Computed values

DFT-PBEsol run on GeSi4C in Imm2 finished: a-axis length = 3.587 Å, cell parameter along the b axis = 3.593 Å, c-axis length = 15.51 Å, mass per unit volume = 3.274 g/cm³, average nearest-neighbor distance = 2.169 Å
DFT-PBEsol run on SnGe in I-4m2, at 4 GPa finished: a-axis length = 5.355 Å, c-axis length = 2.979 Å, mass per unit volume = 7.439 g/cm³, average nearest-neighbor distance = 2.779 Å, shortest Sn–neighbor distance in the first coordination shell = 2.779 Å, first-shell Sn bond distance (max.) = 2.979 Å
PBE+D3(BJ) run on 1T'-MoTe2 finished: a-axis length = 6.336 Å, cell parameter along the b axis = 3.469 Å, c-axis length = 13.27 Å, mass per unit volume = 8.019 g/cm³, average nearest-neighbor distance = 2.729 Å, β (conventional cell) = 94.05 deg; vs experiment: a = 6.32, b = 3.469, c = 13.86 Å (1T' monoclinic, single crystal, 300 K, single-crystal X-ray diffraction, on the paper's own axes), density 7.67 g/cm³ (β, monoclinic)
DFT-PBEsol run on monoclinic Nb1 O5 Ta1 in Cm, monoclinic finished: a-axis length = 12.94 Å, cell parameter along the b axis = 3.835 Å, c-axis length = 3.903 Å, mass per unit volume = 6.068 g/cm³, average nearest-neighbor distance = 1.883 Å, β (conventional cell) = 90.49 deg
DFT (LDA) run on cubic SrTiO3 in Pm-3m, cubic, -1.2% uniaxial strain along [111] finished: a-axis length = 3.854 Å, mass per unit volume = 5.322 g/cm³, average nearest-neighbor distance = 2.084 Å, shortest O–neighbor distance in the first coordination shell = 1.927 Å, first-shell O bond distance (max.) = 1.927 Å, mean transverse strain ε_trans = 0.310 %; vs experiment: unstrained SrTiO3 (cubic perovskite, Pm-3m): a = 3.905 Å (bulk); unstrained SrTiO3 (perovskite, Pm-3m): density 5.12 g/cm³ (from unit-cell volume)
DFT-PBE run on orthorhombic Bi2 Br1 Cl1 O4 Sr2 in Amm2, orthorhombic, -2.25% biaxial strain in the (001) plane finished: a-axis length = 5.577 Å, cell parameter along the b axis = 5.697 Å, c-axis length = 13.21 Å, mass per unit volume = 6.111 g/cm³, average nearest-neighbor distance = 2.489 Å, shortest Sr–neighbor distance in the first coordination shell = 2.478 Å
DFT-PBEsol run on monoclinic Hf3 N4 Nb1 in C2/m, monoclinic, -1.2% biaxial strain in the (010) plane finished: a-axis length = 10.32 Å, cell parameter along the b axis = 3.179 Å, c-axis length = 5.450 Å, mass per unit volume = 12.92 g/cm³, average nearest-neighbor distance = 2.198 Å, shortest N–neighbor distance in the first coordination shell = 2.176 Å
DFT-PBE run on hexagonal C2 N3 Nb4 V1 in P-6m2, hexagonal finished: a-axis length = 2.965 Å, c-axis length = 14.12 Å, mass per unit volume = 7.549 g/cm³, average nearest-neighbor distance = 2.199 Å
DFT-PBE run on V2IrB2 in Pnnm finished: a-axis length = 7.174 Å, cell parameter along the b axis = 9.260 Å, c-axis length = 3.098 Å
DFT-PBEsol run on TaW2N3 in P-6m2, +1% uniaxial strain along [0001] finished: a-axis length = 2.870 Å, c-axis length = 17.39 Å, mass per unit volume = 15.82 g/cm³, average nearest-neighbor distance = 2.188 Å, shortest N–neighbor distance in the first coordination shell = 2.163 Å, first-shell N bond distance (max.) = 2.235 Å
DFT-PBEsol run on CdGeP2 in R3m, -3% biaxial strain in the (0001) plane finished: a-axis length = 3.890 Å, c-axis length = 20.06 Å, mass per unit volume = 4.679 g/cm³, average nearest-neighbor distance = 2.340 Å, shortest Ge–neighbor distance in the first coordination shell = 2.242 Å, first-shell Ge bond distance (max.) = 2.436 Å; vs experiment: unstrained CdGeP2 (chalcopyrite, I-42d): density 4.48 g/cm³
DFT-PBE run on rhombohedral Li2 Nb1 O6 Ta1 in R3, rhombohedral, +3% biaxial strain in the (0001) plane finished: a-axis length = 5.408 Å, c-axis length = 14.38 Å, mass per unit volume = 5.248 g/cm³, average nearest-neighbor distance = 1.987 Å, shortest Ta–neighbor distance in the first coordination shell = 1.926 Å, first-shell Ta bond distance (max.) = 2.139 Å
DFT-PBEsol run on monoclinic Co1 Ge1 Pt1 Si1 in Pm, monoclinic finished: a-axis length = 5.324 Å, cell parameter along the b axis = 3.430 Å, c-axis length = 6.010 Å, mass per unit volume = 10.73 g/cm³, average nearest-neighbor distance = 2.329 Å, β (conventional cell) = 90.36 deg
PBE+D3(BJ) run on hexagonal Hf1 S2 in P63mc, hexagonal finished: a-axis length = 3.602 Å, c-axis length = 11.66 Å, mass per unit volume = 6.150 g/cm³, average nearest-neighbor distance = 2.536 Å; vs experiment: Hf1 S2 (P-3m1): density 6.18 g/cm³ (pycnometry)
DFT-PBEsol run on lambda-LaBO3, at 3 GPa finished: a-axis length = 5.692 Å, cell parameter along the b axis = 5.060 Å, c-axis length = 8.185 Å, mass per unit volume = 5.571 g/cm³, average nearest-neighbor distance = 1.582 Å; vs experiment: LaBO3 (Pnma): a = 5.874, b = 5.109, c = 8.258 Å (296 K, diffraction, on the paper's own axes); LaBO3 (high-temperature monoclinic, P21/m) at ambient pressure: density 5.06 g/cm³ (directly measured density)
PBE+U run on orthorhombic Li1 Mn1 O8 Tm4 in Cmmm, orthorhombic finished: a-axis length = 5.163 Å, cell parameter along the b axis = 11.96 Å, c-axis length = 5.155 Å